Computed values

With DFT-r2SCAN, we obtain for rhombohedral Co8Nb2TaTi [#160] a ΔH_f of -0.05 eV/atom.
With MACE-MPA-0 (machine-learned potential), we obtain for trigonal AuInTe2 [#156] a ΔH_f of -0.24 eV/atom.
With PBE+D3, we obtain for Sn3SSe5 [P3m1] (remark: doubtful: it includes the strain energy of another functional's geometry) a ΔH_f of -0.34 eV/atom.
Calculations on HfZr2VTe8 [P3m1] with DFT (LDA) yield a ΔH_f of -0.72 eV/atom.
Calculations on hexagonal Cd5Pd5Sr2 [#187] with DFT-PBE yield a ΔH_f of -0.42 eV/atom.
Calculations on CeVO4 [I41/amd] with DFT-r2SCAN (remark: doubtful: it includes the strain energy of another functional's geometry) yield a ΔH_f of -3.27 eV/atom.
With PET-MAD-S 1.6 (machine-learned potential), we obtain for trigonal MgS2SeZn2 [#156] a ΔH_f of -1.17 eV/atom.
Calculations on rhombohedral CdCs2O6Se2 [#166] with DFT-PBE yield a ΔH_f of -1.28 eV/atom.
With DFT (LDA), we obtain for orthorhombic CSi5 [#36] a ΔH_f of 0.30 eV/atom.
With DFT-PBE, we obtain for cubic ordered Hf0.25Ti0.75C [#215] a ΔH_f of -0.23 eV/atom.
With PET-OMAD-S (machine-learned potential), we obtain for TaW6Mo [P2/m] a ΔH_f of -0.03 eV/atom.
With DFT-r2SCAN, we obtain for perovskite-type rubidium niobate [#38] (remark: doubtful: it includes the strain energy of another functional's geometry) a ΔH_f of -2.72 eV/atom.
Calculations on monoclinic Ge4Ir2NiPt [#6] with DFT-PBE (remark: doubtful: it includes the strain energy of another functional's geometry) yield a ΔH_f of -0.36 eV/atom.
With DFT-PBEsol, we obtain for rhombohedral AlGaIn2O6 [#146] a ΔH_f of -2.06 eV/atom.
Calculations on hexagonal Cu2NiSn [#187] with rSCAN (remark: doubtful: it includes the strain energy of another functional's geometry) yield a ΔH_f of 0.35 eV/atom. As measured, Cu2NiSn (alloy, Fm-3m) has a formation enthalpy of -56.39 kJ/mol (298 K, tin solution drop calorimetry).
With DFT (LDA), we obtain for HfVB2 [Pmn21] (remark: doubtful: it includes the strain energy of another functional's geometry) a ΔH_f of -0.75 eV/atom.
With PET-OMat-S (machine-learned potential), we obtain for rhombohedral AgAuCd6 [#166] a ΔH_f of -0.02 eV/atom.
With optB86b-vdW, we obtain for trigonal Pt3Se5Te [#156] a ΔH_f of -0.36 eV/atom.
With DFT-PBE, we obtain for tetragonal AlCl6Na2Tl [#123] (remark: doubtful: it includes the strain energy of another functional's geometry) a ΔH_f of -1.30 eV/atom.
Calculations on zinc-blende cadmium(II) sulfide [#216] with DFT-r2SCAN yield a ΔH_f of -0.79 eV/atom. When it is measured, the formation enthalpy is -148 kJ/mol (give or take 0.022, at 298 K, by oxide melt solution calorimetry).
Calculations on InGaAl2Sb4 [P1] (P1 order with 50% unlike pairs) with DFT-r2SCAN yield a ΔH_f of -0.23 eV/atom.
With PBE+U, we obtain for orthorhombic BiF9MnTl4 [#26] a ΔH_f of -2.40 eV/atom.
With DFT-PBEsol, we obtain for hexagonal Al3C5Ti3 [#194] a ΔH_f of -0.51 eV/atom.
Calculations on cubic cesium hexafluorostannate(IV) [#225] with DFT-PBEsol yield a ΔH_f of -2.77 eV/atom.
With DFT-PBEsol, we obtain for YCo4B [P6/mmm] (spins ferromagnetic) a ΔH_f of -0.33 eV/atom.
With DFT-r2SCAN, we obtain for tetragonal Ag2BKN2 [#139] a ΔH_f of -0.02 eV/atom.
With PBE+D3(BJ), we obtain for trigonal Pd2SSeTe2 [#156] (12% unlike-species pairs, P3m1 ordering) a ΔH_f of -0.31 eV/atom.
Calculations on trigonal AsB2N [#164] with rev-vdW-DF2 yield a ΔH_f of 1.25 eV/atom.
Calculations on tetragonal MgO4Sr [#97] with DFT-PBEsol yield a ΔH_f of -1.54 eV/atom.
With DFT-PBE, we obtain for 4H-ZnS [P63mc] a ΔH_f of -0.80 eV/atom. Experimentally, ZnS (F-43m) has a formation enthalpy of -206.1 kJ/mol.
Calculations on an atomically thin sheet of Pb2S3Sn2Te with DFT (LDA) (remark: doubtful: it includes the strain energy of another functional's geometry) yield a ΔH_f of -0.40 eV/atom.
Calculations on YInN2 [P4/mmm] with DFT (LDA) yield a ΔH_f of -1.23 eV/atom.